Calculated properties

Q: What does phonons at Γ and the response to a field (r²SCAN+rVV10) give for Mg6N2PSb in P4/mmm (temperature: 300, carriers: holes, doping: 19)?
A: The low-frequency dielectric constant used as input to AMSET is 33.9 and the effective polar phonon energy is 40 meV.

Task: estimate the PBEsol, from the optical spectrum result for CaMg4Hg in Cmmm (wavelength: 300, thickness: 10).
Answer: free-carrier plasma frequency ωp 6.31 eV

Experimentally, YNiSi3 (Cmmm) has a band gap of 0 eV (a metal, no gap).
Q: What does r²SCAN+rVV10 give for YNiSi3 (yttrium nickel silicide) in Cmmm?
A: The computed band gap is 0.0 eV.

Q: What does r²SCAN+D4 give for SbOCl in Pnma?
A: The computed band gap is 2.8 eV.